First-principles data

Crystal  Space group  Case  Functional  Calculated lowest direct band-gap energy E_dir [eV]  measured
beta-tridymite silica  P6_3/mmc  -1.6% biaxial strain in the (10-10) plane  HSE06@PBE  7.193  unstrained SiO2 (P42/mnm): optical gap 8.75 eV (single crystal, 290 K, optical absorption threshold)
InGaSSe  R3m  +1.6% biaxial strain in the (0001) plane, other dimensions held  HSE06@PBE  0.982  -
Rb4HCl3  P4/mmm  -1.5% biaxial strain in the (100) plane, other dimensions held  DFT-r2SCAN  4.028  -
Ga2Al2SbAs3  Fmm2  at 2 GPa  HSE06@PBE  1.485  -
Li3Sb  Fm-3m  -1.2% biaxial strain in the (111) plane  DFT-PBE  2.410  Li3Sb (Fm-3m): smallest direct gap 3.1 eV (film, optical)
MoW3S2Se6  -  two-dimensional structure, +2% biaxial strain in its plane  PW91  1.438  -
KMgBiH6  P3m1  -  GW (G0W0 from PBE)  4.580  -
YLuO3  P3m1  -  PBE0@PBE  6.662  -